According to DFT-r2SCAN, LaYNb2O8 [I-4] has a calculated band gap of 4.47 eV. At the DFT-HSE06 level, YBS3 [C2/m] (+1.5% biaxial strain parallel to (001)) shows a calculated band gap of 2.27 eV. At the GW (G0W0@PBEsol) level, SrTl2O2 [R-3m] shows a calculated band gap of 2.03 eV. At the DFT-r2SCAN level, Ge8SiC [Imm2] (-2.4% biaxial strain parallel to (001)) shows a calculated band gap of 0.00 eV. According to sX-LDA, InGa2Al3P6 [P-4m2] (under 1.5 GPa) has a calculated band gap of 1.82 eV. At the DFT-HSE06 level, CsRbO2 [Imm2] shows a calculated band gap of 3.14 eV. At the DFT-HSE06 level, Ag4LiI5 [R-3m] (constrained to the Na4LiI5 lattice) shows a calculated band gap of 2.42 eV. At the r²SCANh level, Zr2SiGeO8 [I-4m2] (+1% biaxial strain parallel to (110)) shows a calculated band gap of 6.08 eV. According to rev-vdW-DF2, α-Bi2Te3 (-1.5% strain applied along the [11-20] axis) has a calculated band gap of 0.33 eV. In the lab, unstrained Bi2Te3 (R-3m) shows a band gap of 0.15 eV (300 K). According to HISS, TiSn3S3Se5 [P3m1] (+1.6% strain applied along the [1-100] axis) (remark: doubtful: the cells may differ in a second way, such as a distortion that only some of them made, so their differences needn't come from the stated change) has a calculated band gap of 1.21 eV. According to DFT-HSE06, GeSe [P3m1] (on the lattice of GeS) has a calculated band gap of 0.00 eV. Experimentally, unstrained GeSe (orthorhombic, Pnma) has a band gap of 1.14 eV (single crystal). According to DFT-HSE06, AgIF6 [Fm-3m] has a calculated band gap of 3.24 eV. At the DFT-HSE06 level, RhNiP [F-43m] (on the lattice of CuNiP) shows a calculated band gap of 0.00 eV. According to DFT-HSE06, NbS [Pnma] (constrained to the VS lattice) has a calculated band gap of 0.00 eV. At the DFT-HSE06 level, Mn2B2Si [Cmmm] (-1.6% biaxial strain parallel to (001)) shows a calculated band gap of 0.00 eV. According to DD-r²SCANH, zinc-blende CdS [F-43m] (+1.6% strain applied along the [111] axis) has a calculated band gap of 2.56 eV. In experiments on unstrained CdS (sphalerite, F-43m), the band gap is 2.42 eV (298 K). According to DFT-HSE06, Hf3GeO8 [P-43m] has a calculated band gap of 6.10 eV. At the DFT-HSE06 level, KNaLiP [R3m] shows a calculated band gap of 0.73 eV. At the MS-PBEl level, A15 V3Pt [Pm-3n] (+0.8% biaxial strain parallel to (001)) shows a calculated band gap of 0.00 eV. Measurements on unstrained V3Pt (Pm-3n) find a band gap of 0 eV (a metal, no gap). According to HLE16, KTlTeSe4 [Cm] (+1.6% biaxial strain in the (001) plane) has a calculated band gap of 1.23 eV. According to DFT-PBEsol, Ba2NiCd [R3m] has a calculated band gap of 0.00 eV. At the DFT (LDA) level, CmCo2 [Fd-3m] (using the crystal lattice of CmPt2) shows a calculated band gap of 0.00 eV. At the DFT-HSE06 level, SiO2 [C2] (-1.6% biaxial strain parallel to (010)) shows a calculated band gap of 7.56 eV. Experimentally, unstrained SiO2 (α-quartz, P3121) has a band gap of 8.9 eV. According to B1WC, Cd5SSe3Te [R3m] has a calculated band gap of 0.77 eV. According to DFT-HSE06, MgAg2SnS4 [I-4] has a calculated band gap of 1.99 eV. According to MS2, NiP [Cmcm] has a calculated band gap of 0.00 eV. According to PBEsol+D3, InAlPAs [R3m] has a calculated band gap of 1.13 eV. According to DFT-PBEsol, In2GaAsPSb [Cm] has a calculated band gap of 0.00 eV. At the DFT-PBEsol level, tetragonal SiS2 [I-42d] (+0.75% uniaxial strain along [110]) shows a calculated band gap of 2.93 eV. At the DFT-HSE06 level, PbSn2Se2Te [P3m1] (remark: doubtful: the cell may not be fully relaxed) shows a calculated band gap of 0.23 eV. At the DFT-r2SCAN level, Mg3La3Cu2AuZn3 [Imm2] shows a calculated band gap of 0.00 eV. According to DFT-HSE06, ZrPdAgSn [F-43m] has a calculated band gap of 0.00 eV.